First-principles data

OFR2 gives Zr4MoAl3 in I4/mmm an electronic DOS in a window of about ±0.2 eV centered on the Fermi energy of 0.544 states/eV per atom.

HSE06 gives ScSe in F-43m an electronic DOS in a window of about ±0.2 eV centered on the Fermi energy of 0.461 states/eV per atom and an avg. Fermi velocity v_F of 5.740 10⁵ m/s.

MS-PBEl gives cubic Mn3Si in Pm-3m, No. 221 an electronic DOS in a window of about ±0.2 eV centered on the Fermi energy of 1.028 states/eV per atom, an avg. Fermi velocity v_F of 2.127 10⁵ m/s, a spin polarization near E_F of 31.47 % and a maximum site-projected spin moment of 1.879 μ_B. In experiments on Mn3Si (Fm-3m), the ordered moment is 0.19 μB (single crystal, for Mn, single-crystal neutron diffraction).

rVV10 gives rhombohedral TaTe2 in R3m, No. 160 an electronic DOS in a window of about ±0.2 eV centered on the Fermi energy of 0.941 states/eV per atom and an avg. Fermi velocity v_F of 2.558 10⁵ m/s.

TPSS gives tetragonal TiTaCu2Ge4 in P4mm, No. 99 an electronic DOS in a window of about ±0.2 eV centered on the Fermi energy of 0.201 states/eV per atom.

vdW-DF2 predicts that cubic HfPt3 in Pm-3m, No. 221 (in the TiPt3 lattice) has an electronic DOS in a window of about ±0.2 eV centered on the Fermi energy of 0.144 states/eV per atom.

vdW-DF2 predicts that Zr3C2 in P-3m1 has an electronic DOS in a window of about ±0.2 eV centered on the Fermi energy of 0.573 states/eV per atom.

optB88-vdW predicts that hexagonal ZrV2C in P6_3/mmc, No. 194 has an electronic DOS in a window of about ±0.2 eV centered on the Fermi energy of 1.344 states/eV per atom.

mBEEF predicts that tetragonal Sr2LaCu in P4mm, No. 99 has an electronic DOS in a window of about ±0.2 eV centered on the Fermi energy of 1.151 states/eV per atom.

LDA predicts that monoclinic VAl in P2_1/m, No. 11 has an electronic DOS in a window of about ±0.2 eV centered on the Fermi energy of 0.723 states/eV per atom and an avg. Fermi velocity v_F of 2.608 10⁵ m/s.

r²SCAN gives monoclinic HfNiTi2Si4 in Pm, No. 6 an electronic DOS in a window of about ±0.2 eV centered on the Fermi energy of 0.537 states/eV per atom.

LDA predicts that ZrSnSe3Te in P3m1 has an electronic DOS in a window of about ±0.2 eV centered on the Fermi energy of 0.231 states/eV per atom.

BEEF-vdW gives tetragonal CeCuOSe in P4/nmm, No. 129 an electronic DOS in a window of about ±0.2 eV centered on the Fermi energy of 1.600 states/eV per atom, a spin polarization near E_F of 99.99 % and a maximum site-projected spin moment of 0.963 μ_B.

HLE17 predicts that MgZn2Sb2 in P-3m1 has an electronic DOS in a window of about ±0.2 eV centered on the Fermi energy of 0.114 states/eV per atom.

OFR2 gives NbNiSn in F-43m (at 4.5 GPa) an electronic DOS in a window of about ±0.2 eV centered on the Fermi energy of 1.191 states/eV per atom and an avg. Fermi velocity v_F of 2.332 10⁵ m/s.

SCAN predicts that tetragonal SrRuP in P4/nmm, No. 129 (-0.8% isotropic strain within the (001) plane) has an electronic DOS in a window of about ±0.2 eV centered on the Fermi energy of 0.506 states/eV per atom.

optB88-vdW gives ZrTi3O2S2 in P3m1 (on the lattice of ZrTi3C2S2) an electronic DOS in a window of about ±0.2 eV centered on the Fermi energy of 0.729 states/eV per atom.

HLE17 predicts that B2 CoFe has an electronic DOS in a window of about ±0.2 eV centered on the Fermi energy of 0.704 states/eV per atom, an avg. Fermi velocity v_F of 4.211 10⁵ m/s, a spin polarization near E_F of -68.53 % and a maximum site-projected spin moment of 2.954 μ_B. When CoFe (Pm-3m) is measured, the ordered moment is 2.9 μB (for Fe).

LDA predicts that tetragonal Mg3Cu2In in P4/mmm, No. 123 (+0.75% isotropic strain within the (001) plane) has an electronic DOS in a window of about ±0.2 eV centered on the Fermi energy of 0.298 states/eV per atom.

WC predicts that cubic RhPdCuAl in F-43m, No. 216 (+3% isotropic strain within the (111) plane) has an electronic DOS in a window of about ±0.2 eV centered on the Fermi energy of 0.280 states/eV per atom and an avg. Fermi velocity v_F of 6.212 10⁵ m/s.

PBEsol predicts that trigonal Ni3AuSn2 in P-3m1, No. 164 has an electronic DOS in a window of about ±0.2 eV centered on the Fermi energy of 0.411 states/eV per atom, a VRH shear modulus G of 39.38 GPa, a Young's modulus E in the Hill approximation of 109.1 GPa, a C11 of 238.5 GPa, a C12 of 150.6 GPa and a C13 of 103.4 GPa.

r2SCAN+SOC predicts that tetragonal BaSrCa2Cu in P4/mmm, No. 123 has an electronic DOS in a window of about ±0.2 eV centered on the Fermi energy of 0.961 states/eV per atom.

OFR2 gives TaW2MoP4 in Amm2 an electronic DOS in a window of about ±0.2 eV centered on the Fermi energy of 0.379 states/eV per atom.

PBEsol gives monoclinic CuNiO2 in C2/m, No. 12 (+1% (001) biaxial strain, out-of-plane dimension fixed) an electronic DOS in a window of about ±0.2 eV centered on the Fermi energy of 0.308 states/eV per atom, an avg. Fermi velocity v_F of 2.431 10⁵ m/s, a spin polarization near E_F of 83.46 %, a maximum site-projected spin moment of 1.115 μ_B, a total energy per atom referenced to zero strain of 2.310 meV per atom and a mean in-plane stress (negative in compression) of 3.886 GPa.